## Na2Hf5N6 (space group R-3m)
r2SCAN results
volume per atom: 13.4 Å3/atom

## alpha-NiS (space group P63/mmc)
r2SCAN results
volume per atom: 14.0 Å3/atom
measured: volume = 13.60 Å³/atom (diffraction)

## Sc3Hf2Ni2Cu3Sn5 (space group C2)
r2SCAN results
volume per atom: 19.3 Å3/atom

## GdAlO3 perovskite (space group Pnma)
r2SCAN results
volume per atom: 10.4 Å3/atom
measured: volume = 10.38 Å³/atom (295 K, diffraction)

## GaTeI (space group P2_1/c)
r2SCAN+D4 results
volume per atom: 35.6 Å3/atom

## Mg9Al2P8 (space group Cc)
r2SCAN results
volume per atom: 21.7 Å3/atom

## CdIn32Sn8S31 (space group P1)
r2SCAN results
volume per atom: 27.4 Å3/atom

## LiNbO2 (space group Cm)
r2SCAN results
volume per atom: 9.8 Å3/atom
measured: LiNbO2 (P63/mmc): volume = 9.66 Å³/atom (diffraction)